Simulation summary

* SiC (space group P3m1, No. 156): PET-OMAD-S (machine-learned potential) stiffness matrix element C44 112.4 GPa, Poisson's ratio (Voigt–Reuss–Hill average) 0.194, polycrystalline P-wave velocity 11.43 km/s, polycrystalline transverse sound velocity 7.045 km/s, Debye temperature (elastic) 1050 K [expt.: SiC (phase not stated): Poisson's ratio = 0.19 (bulk value), longitudinal speed of sound = 11.6 km/s, transverse speed of sound = 7.27 km/s, Debye temperature = 1200 K (298 K)]
* YB6 (space group Pm-3m), +4.5% biaxial strain in the (001) plane: DFT (PBEsol) mean density of states in a window of roughly ±0.2 eV centred on EF 0.133 states/eV per atom, energy difference ΔE with respect to the unstrained lattice 54.57 meV atom⁻¹, mean in-plane stress (negative in compression) 18.33 GPa
* Mg2GeO4 (space group Fd-3m, No. 227), (001) in-plane biaxial strain of +0.75%: HSE06@PBE calculated smallest valence-to-conduction band gap at the same k-point 5.055 eV [expt.: Mg2GeO4 (spinel, Fd-3m): optical gap = 5.1 eV (film, spectroscopic ellipsometry)]
* K2Pt (space group Fm-3m, No. 225): DFT (PBEsol) calculated smallest valence-to-conduction band gap at the same k-point 1.453 eV
* InNaK2F6 (space group Fm-3m, No. 225): DFT-LDA calculated energy gap 5.54 eV
* zincblende GaSb (space group F-43m, No. 216): MS2 hole effective mass (harmonic mean over directions) 0.062 m₀ [expt.: hole mass = 0.28 mₑ (of the heavy holes)]
* TiNbCN (space group I41md): DFT (PBEsol) B0 302 GPa
* CaCP2 (space group R-3m, No. 166): SevenNet-l3i5 (machine-learned potential) (remark: doubtful: it relaxed to a cell whose proportions differ from the given one's by over 8%) stiffness matrix element C44 5.07 GPa, Poisson's ratio (Voigt–Reuss–Hill average) 0.410, polycrystalline P-wave velocity 5.402 km/s, polycrystalline transverse sound velocity 2.106 km/s, Debye temperature (elastic) 237.2 K
* BeSO4 (space group I-4, No. 82), (001) in-plane biaxial strain of +2.4%: DFT-LDA (remark: doubtful) hole effective mass (harmonic mean over directions) 4.216 m₀
* rock-salt SrS (space group Fm-3m), +3.6% biaxial strain in the (001) plane: DFT (PBE) hole effective mass (harmonic mean over directions) 0.543 m₀
* rhombohedral BaTiO3 (space group R3m), +3% uniaxial strain along [0001]: DFT (PBEsol) unit-cell parameter a 5.617 angstrom, cell parameter along the c axis 7.131 angstrom, D_calc 5.962 g cm⁻³, ⟨dNN⟩ 2.053 angstrom, distance from barium to the closest atom in its first coordination shell 2.780 angstrom, maximum distance from Ba to its first-shell neighbors 2.978 angstrom [expt.: unstrained BaTiO3 (P4mm): density = 6.08 g/cm³; unstrained BaTiO3 (R3m): a = 5.656, c = 6.953 Å (diffraction)]
* Cs2AgSbCl6 double perovskite (space group Fm-3m), +1.2% biaxial strain in the (111) plane: WC hole effective mass (harmonic mean over directions) 0.354 m₀, energy difference ΔE with respect to the unstrained lattice 1.017 meV atom⁻¹, mean in-plane stress (negative in compression) 0.449 GPa